DFT results

## rhombohedral Mg<sub>2</sub>TiSiO<sub>6</sub> (R3)
SevenNet-0 (machine-learned potential) results
incompressibility: 168 GPa

## trigonal cadmium mercury zinc sulfide (CdHgZn<sub>6</sub>S<sub>8</sub>) (P3m1)
HSE06@PBE results
computed bandgap: 1.84 eV

## alpha-Si<sub>3</sub>N<sub>4</sub>, ε_[0001] = +2.4%, uniaxial
PBEsol results
computed bandgap: 4.75 eV
experiment: unstrained Si3N4 (P31c): optical gap = 5.6 eV (powder, diffuse reflectance edge)

## WC-type NbN (P-6m2)
PBEsol results
calculated density: 8.342 g/cm³
mean distance to the closest neighbouring atom: 2.215 angstrom
lattice parameter along the a axis: 2.934 angstrom
unit cell dimension c: 2.855 angstrom
average of the 6 shortest interatomic distances from the Nb site: 2.215 angstrom
experiment: a = 2.95, c = 2.772 Å (WC type, N-deficient, NbN0.80-NbN0.90); NbN (cubic, Fm-3m): density = 8.36 g/cm³ (theoretical density)